Calculated properties

In₂AgCuS₄ in I4̄ | LDA | mean atomic volume: 21.5 A^3/atom
BeHg₄SeTe₄ in R3m | PBEsol (remark: without LO-TO splitting) | highest Γ-point phonon frequency: 455 cm^-1
GeSb₂Se₂Te₂ in R3̄m, +2% biaxial strain in the (10-10) plane | r²SCAN+SOC | mean atomic volume: 28.0 A^3/atom
W₂NbHfN₄ in P3m1 | SevenNet-l3i5 (machine-learned potential) | formation enthalpy: -0.69 eV atom⁻¹
Al₃NiCoRu in P4mm | HSE06 | mean atomic volume: 12.1 A^3/atom
CdGeAsSb in Cc | PBEsol | lowest ω_opt(Γ) (< 0 if imaginary): 35.26 cm^-1
monoclinic Mo₂HfO₈ in C2/c | PBEsol | mean atomic volume: 12.8 A^3/atom
FeB-type CuLa | PBEsol | Debye temperature (elastic): 167.8 K
Al₃In₄P₂Sb₅ in R3m | r2SCAN (remark: without LO-TO splitting) | highest Γ-point phonon frequency: 416 cm^-1
ordered SnS₀.₆Se₀.₄ in Immm | PBEsol | theoretical VBM–CBM gap: 0.00 eV [expt.: SnS0.6Se0.4 (alloy, Pnma): band gap = 1.13 eV (nanostructure, diffuse reflectance)]
ordered Ge₀.₅Sn₀.₅Se in P4/mmm | SCAN0 | mean atomic volume: 24.4 A^3/atom
AlB2PAs2 in Imm2, +1% uniaxial strain along [010] | Hartree-Fock | theoretical lowest direct band-gap energy E_dir: 7.897 eV